Crystal & Symmetry & System & Theory & Remark & Result & measured \\
\hline
I1 K3 O1 & Pm-3m & - & DFT (LDA) & - & hole eff. mass (directional harmonic avg.) 1.096 mₑ & - \\
sodium niobium sulfide (NaNbS2) & P6_3/mmc & - & DFT-PBEsol & - & hole eff. mass (directional harmonic avg.) 0.637 mₑ & - \\
Au1 Pd1 Sb1 Sn1 & P3m1 & - & DFT-PBEsol & - & crystallographic density Dx 10.59 g cm⁻³; average nearest-neighbor distance ⟨dNN⟩ 2.752 Å; unit-cell parameter a 4.216 Å; lattice constant c 5.541 Å; average distance from the Sb site to its 6 nearest neighbors 2.804 Å & - \\
Al4SbP3 & P-43m & - & PET-OMat-S (machine-learned potential) & - & direction-averaged lattice contribution to the thermal conductivity at 300 K 29.95 W/m-K; average κL at 300 K (isotopically pure) 30.48 W/m-K & - \\
aluminum nitride (AlN) & - & - & DFT-PBE & - & hole eff. mass (directional harmonic avg.) 0.653 mₑ & - \\
O4 Si1 Ti1 & I-4m2 & +2.4% uniaxial strain along [110] & DFT-PBEsol & - & cell volume per atom 10.1 A^3/atom & - \\
C1 Ca1 N2 & R-3m & - & DFT-PBE & - & cell volume per atom 14.8 A^3/atom & volume = 14.54 Å³/atom (diffraction) \\
ordered Sc0.5Ga0.5N & R-3m & +2% biaxial strain in the (0001) plane & DFT-PBEsol & - & vt (polycrystal) 3.921 km s⁻¹; Debye temperature from elastic constants 594.4 K & - \\
B1 ZnO & - & - & PET-OMAD-S (machine-learned potential) & - & Hill shear modulus 71.32 GPa; VRH Young's modulus 188.0 GPa; elastic modulus C11 238.9 GPa; elastic modulus C12 138.3 GPa; elastic modulus C44 90.15 GPa; Poisson's ratio (Hill) 0.318 & ZnO (P63mc): Young's modulus = 123.5 GPa (polycrystal, 298 K); ZnO (hexagonal, P63mc): shear modulus = 45 GPa (293 K, polycrystal average from single-crystal data); ZnO (wurtzite, P63mc): Poisson's ratio = 0.353 (single crystal, 298 K, Hill average from single-crystal constants, ultrasonic pulse) \\
C3 Si2 Ti1 & I-4m2 & +2% biaxial strain in the (001) plane & DFT-PBEsol & - & calculated E_gap 0.77 eV & - \\
wurtzite LiI & - & +4.5% shear strain between [11-20] and [0001] & PBE+SOC & - & energy relative to the unstrained structure 0.796 meV atom⁻¹; shearing stress (τ) 0.165 GPa & - \\
WSiC2 & P3m1 & - & RPBE & doubtful: it includes the strain energy of another functional's geometry & enthalpy of formation 0.29 eV atom⁻¹ & - \\
rock-salt SrS & Fm-3m & +3.6% biaxial strain in the (001) plane, other dimensions held & GLLB-SC & - & hole eff. mass (directional harmonic avg.) 0.688 mₑ & - \\
MgRh2O4 & Fd-3m & on the lattice of MgAl2O4 & DFT-PBEsol & - & average nearest-neighbor distance ⟨dNN⟩ 1.888 Å; average distance from the Rh site to its 6 nearest neighbors 1.970 Å & - \\
zinc-blende BeSe & F-43m & at 4 GPa & DFT-PBEsol & - & Hill shear modulus 56.79 GPa; VRH Young's modulus 142.1 GPa; elastic modulus C11 148.2 GPa; elastic modulus C12 68.78 GPa; elastic modulus C44 72.20 GPa & - \\
hcp Zn & P6_3/mmc & - & WC & - & calculated E_gap 0.00 eV & band gap = 0 eV (a metal, no gap) \\
MgO & Fm-3m & at 1.5 GPa & rigid-ion Morse (force field) & - & cell volume per atom 9.4 A^3/atom & MgO (Fm-3m) at ambient pressure: volume = 9.34 Å³/atom (296 K, diffraction) \\
gallium copper sulfide (GaCuS2) & P3m1 & - & DFT-PBEsol & - & enthalpy of formation -0.44 eV atom⁻¹ & - \\
rhombohedral Sb & - & -0.5% uniaxial strain along [1-100] & PBE+D3(BJ) & doubtful & DOS near EF (about ±0.2 eV) 0.094 states/eV per atom & - \\
B2 AlIr & Pm-3m & - & PET-OMAD-S (machine-learned potential) & - & cell volume per atom 13.4 A^3/atom & - \\
hexagonal diamond Si & P6_3/mmc & +3% biaxial strain in the (0001) plane, other dimensions held & DFT-PBEsol & - & energy relative to the unstrained structure 25.18 meV atom⁻¹; average in-plane stress (σxx + σyy)/2 (tensile > 0) 6.314 GPa & - \\
D022 TaNi3 & I4/mmm & - & DFT (LDA) & - & cell volume per atom 11.6 A^3/atom & volume = 12.26 Å³/atom (diffraction) \\
defect chalcopyrite HgAl2Se4 & I-4 & - & PET-OMAD-S (machine-learned potential) & - & cell volume per atom 25.3 A^3/atom & volume = 24.99 Å³/atom (diffraction) \\
Ta & Im-3m & - & DFT-PBEsol & - & unit-cell parameter a 3.282 Å; crystallographic density Dx 17.00 g cm⁻³; average nearest-neighbor distance ⟨dNN⟩ 2.842 Å; Ta–neighbour distance averaged over the 8 closest atoms 2.842 Å & a = 3.3 Å (bcc, bulk), density = 16.6 g/cm³ (cubic) \\